First-principles data

Ag₂GeS₃ (space group No. 36)
functional: HSE
theoretical bandgap: 1.65 eV
experiment: band gap = 1.98 eV (optical absorption edge)

VRb₂O₃ (space group No. 64)
functional: r2SCAN+rVV10
crystal density: 3.94 g/cm3
energy relative to the most stable decomposition products: 62 meV/atom
cohesive energy Ec: 4.83 eV/atom

AlGa₇As₈ (space group No. 216)
functional: HSE
theoretical bandgap: 1.55 eV

olivine-type CaYGaO4 (space group Pnma)
functional: r²SCAN
magnetization M: 0.00 Bohr magnetons per atom

NaBa3NbO6 (space group R-3c)
functional: r²SCAN
E_f: -2.92 eV/atom

BaMoP₂O₈ (space group No. 2)
functional: r2SCAN+U
theoretical bandgap: 1.74 eV

Cd₂Ni₂MgTb₂ (space group No. 65), (111) facet, non-spin-polarized
functional: r²SCAN
workfunction: 3.60 eV

RuCa₂O₄ (space group No. 61)
functional: r²SCAN
theoretical bandgap: 0.56 eV

cubic AlN (space group No. 216)
functional: evGW0
theoretical bandgap: 5.51 eV
experiment: band gap = 5.4 eV (zincblende, indirect)

antiperovskite InLu₃N (space group No. 221), (100) facet
functional: r²SCAN
remark: on the LuIn side of (100), next to In and Lu
r2SCAN E_act for H₂_ads dissociation: 0.69 eV
activation barrier Ea for dissociative adsorption of H₂(g) calculated with the r2SCAN functional: 0.468 eV
r2SCAN final-state (FS) energy of H₂ split into neighbouring adsorbates: 0.29 eV
r2SCAN transition-state energy for H₂ dissociation: 0.47 eV

Al₂Ba₂KF₁₁ (space group No. 139)
functional: r²SCAN
E_f: -3.96 eV/atom

NdCu3Fe4O12 (space group Im-3)
functional: r2SCAN+U
remark: 4f moments left out
magnetization M: 0.00 Bohr magnetons per atom

USb (space group No. 221)
functional: r²SCAN
formation energy E_f of the most favorable swap defect between two different elements: 2.63 eV

Sr2ScGaO5 (space group Ima2)
functional: r2SCAN+rVV10
magnetization M: 0.00 Bohr magnetons per atom

Al₂Se₃ (space group No. 164)
functional: r2SCAN+rVV10
magnetization M: 0.00 Bohr magnetons per atom

Ir₇Ru (space group No. 225)
functional: r²SCAN
B0: 373 GPa